Simulation summary

ReN₂ [P2₁/c, #14]; r2SCAN meta-GGA; direction-averaged CLTE at 300 K (full QHA with r2SCAN): 3.3 ×10⁻⁶ K⁻¹; proportion of the positive part of the thermal expansion coefficient α at 300 K cancelled by phonons with Grüneisen parameter γ < 0, from the r2SCAN functional: 0.00 %
zinc blende BePo; r2SCAN meta-GGA; direction-averaged CLTE at 300 K (full QHA with r2SCAN): 9.5 ×10⁻⁶ K⁻¹; proportion of the positive part of the thermal expansion coefficient α at 300 K cancelled by phonons with Grüneisen parameter γ < 0, from the r2SCAN functional: 0.00 %
CaMgSi [P4/nmm, #129]; r2SCAN meta-GGA; direction-averaged CLTE at 300 K (full QHA with r2SCAN): 16.1 ×10⁻⁶ K⁻¹; proportion of the positive part of the thermal expansion coefficient α at 300 K cancelled by phonons with Grüneisen parameter γ < 0, from the r2SCAN functional: 0.00 %; r²SCAN coefficient of thermal expansion along the direction of lowest expansion at 300 K: 12.6 ×10⁻⁶ K⁻¹; largest principal value of the r²SCAN thermal expansion tensor at 300 K: 16.4 ×10⁻⁶ K⁻¹
Nb₃AlC₂ [P6₃/mmc, #194]; r2SCAN meta-GGA; direction-averaged CLTE at 300 K (full QHA with r2SCAN): 6.4 ×10⁻⁶ K⁻¹; proportion of the positive part of the thermal expansion coefficient α at 300 K cancelled by phonons with Grüneisen parameter γ < 0, from the r2SCAN functional: 0.00 %; r²SCAN coefficient of thermal expansion along the direction of lowest expansion at 300 K: 4.8 ×10⁻⁶ K⁻¹; largest principal value of the r²SCAN thermal expansion tensor at 300 K: 6.9 ×10⁻⁶ K⁻¹
Cs2Na2B10O17 [C2/c]; r2SCAN+rVV10; direction-averaged CLTE at 300 K (full QHA with r2SCAN): 13.1 ×10⁻⁶ K⁻¹; proportion of the positive part of the thermal expansion coefficient α at 300 K cancelled by phonons with Grüneisen parameter γ < 0, from the r2SCAN functional: 7 %; r²SCAN coefficient of thermal expansion along the direction of lowest expansion at 300 K: -1.7 ×10⁻⁶ K⁻¹; largest principal value of the r²SCAN thermal expansion tensor at 300 K: 34.0 ×10⁻⁶ K⁻¹
Co2B [I4/mcm]; r2SCAN meta-GGA; direction-averaged CLTE at 300 K (full QHA with r2SCAN): 10.1 ×10⁻⁶ K⁻¹; proportion of the positive part of the thermal expansion coefficient α at 300 K cancelled by phonons with Grüneisen parameter γ < 0, from the r2SCAN functional: 0.00 %
orthorhombic BeSiN₂; r2SCAN meta-GGA; direction-averaged CLTE at 300 K (full QHA with r2SCAN): 3.5 ×10⁻⁶ K⁻¹; proportion of the positive part of the thermal expansion coefficient α at 300 K cancelled by phonons with Grüneisen parameter γ < 0, from the r2SCAN functional: 0.00 %
TiTa2B2 [P4/mbm]; r2SCAN meta-GGA; direction-averaged CLTE at 300 K (full QHA with r2SCAN): 5.7 ×10⁻⁶ K⁻¹; proportion of the positive part of the thermal expansion coefficient α at 300 K cancelled by phonons with Grüneisen parameter γ < 0, from the r2SCAN functional: 0.00 %
ordered Mg₀.₂₅Cd₀.₂₅Zn₀.₅Te [I4̄2m, #121]; r2SCAN+rVV10; direction-averaged CLTE at 300 K (full QHA with r2SCAN): 7.2 ×10⁻⁶ K⁻¹; proportion of the positive part of the thermal expansion coefficient α at 300 K cancelled by phonons with Grüneisen parameter γ < 0, from the r2SCAN functional: 28 %
rock salt TaC; r2SCAN meta-GGA; direction-averaged CLTE at 300 K (full QHA with r2SCAN): 6.2 ×10⁻⁶ K⁻¹; proportion of the positive part of the thermal expansion coefficient α at 300 K cancelled by phonons with Grüneisen parameter γ < 0, from the r2SCAN functional: 0.00 % [measured: linear thermal expansion coefficient = 6.3 10⁻⁶/K (fcc)]
MoRhP [Pnma]; r2SCAN meta-GGA; direction-averaged CLTE at 300 K (full QHA with r2SCAN): 7.2 ×10⁻⁶ K⁻¹; proportion of the positive part of the thermal expansion coefficient α at 300 K cancelled by phonons with Grüneisen parameter γ < 0, from the r2SCAN functional: 0.00 %
delafossite YCuO₂ [R3̄m, #166]; r2SCAN meta-GGA; direction-averaged CLTE at 300 K (full QHA with r2SCAN): 2.4 ×10⁻⁶ K⁻¹; proportion of the positive part of the thermal expansion coefficient α at 300 K cancelled by phonons with Grüneisen parameter γ < 0, from the r2SCAN functional: 58 %
FeSbO4 [I41md]; r2SCAN meta-GGA; direction-averaged CLTE at 300 K (full QHA with r2SCAN): 4.9 ×10⁻⁶ K⁻¹; proportion of the positive part of the thermal expansion coefficient α at 300 K cancelled by phonons with Grüneisen parameter γ < 0, from the r2SCAN functional: 4 %
TiVGaC [P3̄m1, #164]; r2SCAN meta-GGA; direction-averaged CLTE at 300 K (full QHA with r2SCAN): 8.2 ×10⁻⁶ K⁻¹; proportion of the positive part of the thermal expansion coefficient α at 300 K cancelled by phonons with Grüneisen parameter γ < 0, from the r2SCAN functional: 0.00 %; r²SCAN coefficient of thermal expansion along the direction of lowest expansion at 300 K: 5.7 ×10⁻⁶ K⁻¹; largest principal value of the r²SCAN thermal expansion tensor at 300 K: 9.0 ×10⁻⁶ K⁻¹
Sr₂RuH₆ [Fm3̄m, #225]; r2SCAN meta-GGA; direction-averaged CLTE at 300 K (full QHA with r2SCAN): 18.4 ×10⁻⁶ K⁻¹; proportion of the positive part of the thermal expansion coefficient α at 300 K cancelled by phonons with Grüneisen parameter γ < 0, from the r2SCAN functional: 0.00 %
calcite-type GaBO₃; r2SCAN meta-GGA; direction-averaged CLTE at 300 K (full QHA with r2SCAN): 6.2 ×10⁻⁶ K⁻¹; proportion of the positive part of the thermal expansion coefficient α at 300 K cancelled by phonons with Grüneisen parameter γ < 0, from the r2SCAN functional: 0.00 %
Mg₂SiO₄ [Fd3̄m, #227]; r2SCAN meta-GGA; direction-averaged CLTE at 300 K (full QHA with r2SCAN): 6.8 ×10⁻⁶ K⁻¹; proportion of the positive part of the thermal expansion coefficient α at 300 K cancelled by phonons with Grüneisen parameter γ < 0, from the r2SCAN functional: 0.00 % [measured: linear thermal expansion coefficient = 10.2 10⁻⁶/K (293 to 973 K, X-ray powder diffraction)]
chalcopyrite CdSiAs₂ [I4̄2d, #122]; r2SCAN+rVV10; direction-averaged CLTE at 300 K (full QHA with r2SCAN): 5.4 ×10⁻⁶ K⁻¹; proportion of the positive part of the thermal expansion coefficient α at 300 K cancelled by phonons with Grüneisen parameter γ < 0, from the r2SCAN functional: 17 %; r²SCAN coefficient of thermal expansion along the direction of lowest expansion at 300 K: -0.1 ×10⁻⁶ K⁻¹; largest principal value of the r²SCAN thermal expansion tensor at 300 K: 8.0 ×10⁻⁶ K⁻¹